| Compound | Symmetry | Case | Theory | Mean atomic volume [Å³ per atom] | experimental value |
|---|---|---|---|---|---|
| TaNb₂N₃ | P-6m2 | -2% strain applied along the [11-20] axis | MACE-MPA-0 (machine-learned potential) | 10.8 | - |
| ScTaMo₂ | P2/m | biaxially strained by -1% in the (001) plane | PET-OMAD-S (machine-learned potential) | 16.6 | - |
| NiSb | Fm-3m | - | DFT (PBE) | 18.1 | NiSb (P63/mmc): volume 17.22 Å³/atom (diffraction) |
| 24R-SiC | R3m | +1.5% strain applied along the [11-20] axis | Vashishta (force field) | 10.4 | unstrained SiC (24-layer polytype, R3m): volume 10.37 Å³/atom (diffraction) |
| InAlN₂ | P3m1 | -0.75% strain applied along the [0001] axis | r2SCAN meta-GGA | 12.9 | - |
| InVP2Br2 | P-6m2 | - | PBE+D3(BJ) | 22.8 | - |
| BeO | P4₂/mnm | - | MACE-MPA-0 (machine-learned potential) | 7.2 | volume 6.97 Å³/atom (diffraction) |
| Ta₃Nb₃Br₁₆ | Cm | biaxially strained by -0.5% in the (001) plane | PBE+D3(BJ) | 25.0 | - |
| InGaO3 | R-3 | -2.4% biaxial strain in the (0001) plane | DFT (PBEsol) | 10.9 | unstrained InGaO3 (P63/mmc): volume 11.42 Å³/atom (diffraction) |
| AgNO₂ | Imm2 | - | PBEsol+D3 | 12.5 | volume 14.10 Å³/atom (diffraction) |
| NaKCoF₄ | I4mm | - | PET-OMat-S (machine-learned potential) | 15.0 | - |
| HgRuP₂ | R3m | at 1.5 GPa | LAK | 21.5 | - |
| WP | P-6m2 | - | PBE+rVV10L | 14.5 | WP (Pnma): volume 14.39 Å³/atom (diffraction) |
| TaW₄Ru₃ | P4/mmm | - | r2SCAN meta-GGA | 15.4 | - |
| 4H-Ge | P63/mmc | +2.4% biaxial strain in the (0001) plane | RPBE | 25.5 | unstrained Ge (Fd-3m): volume 22.63 Å³/atom (diffraction) |
| LiHgO | C2/c | at 2.5 GPa | optB88-vdW | 14.3 | - |
| CuScO₂ | R3m | - | DFT-LDA | 11.9 | CuScO2 (P63/mmc): volume 12.74 Å³/atom (290 K, diffraction) |
| MgZnO2 | R-3m | - | rev-vdW-DF2 | 9.9 | - |
| Mg3PAs | Pmm2 | - | r2SCAN meta-GGA | 22.8 | - |
| AgAuY₂O₄ | P-6m2 | - | MACE-MPA-0 (machine-learned potential) | 17.2 | - |
| GeSiN2O | Cm | -1.5% uniaxial strain along [100] | PET-MAD-S 1.6 (machine-learned potential) | 12.6 | - |
| Cd2SnGeO6 | R3 | - | SevenNet-0 (machine-learned potential) | 12.7 | - |
| Hf₃GeO₈ | Pmm2 | - | PET-OMAD-S+D3(BJ) (machine-learned potential) | 10.6 | - |
| FePt3 | P4/mmm | +1.6% uniaxial strain along [001] | DFT (PBEsol) | 14.4 | unstrained FePt3 (Pm-3m): volume 14.42 Å³/atom (diffraction) |
| In₈SeSTe₆ | Cmm2 | at 1 GPa | PET-MAD-S 1.6 (machine-learned potential) | 30.3 | - |
| TaWC2 | P4/mmm | - | r2SCAN meta-GGA | 10.8 | - |
| SiGe | P2/c | biaxially strained by +1.5% in the (001) plane | DFT (PBE) | 17.7 | - |
| TmVSi₂O₇ | Cmme | - | PBE+U | 10.8 | - |
| Y₅Si₃Ge | P6₃/mcm | - | DFT (PBE) | 23.4 | - |
| Ta₆NbC₇ | Immm | biaxially strained by -1% in the (001) plane | MACE-MPA-0 (machine-learned potential) | 11.1 | - |
| NiAuAg₆In₄ | Cm | biaxially strained by -2% in the (010) plane | r2SCAN meta-GGA | 17.9 | - |
| GeTi₂O₆ | C222 | - | DFT (PBE) | 19.2 | - |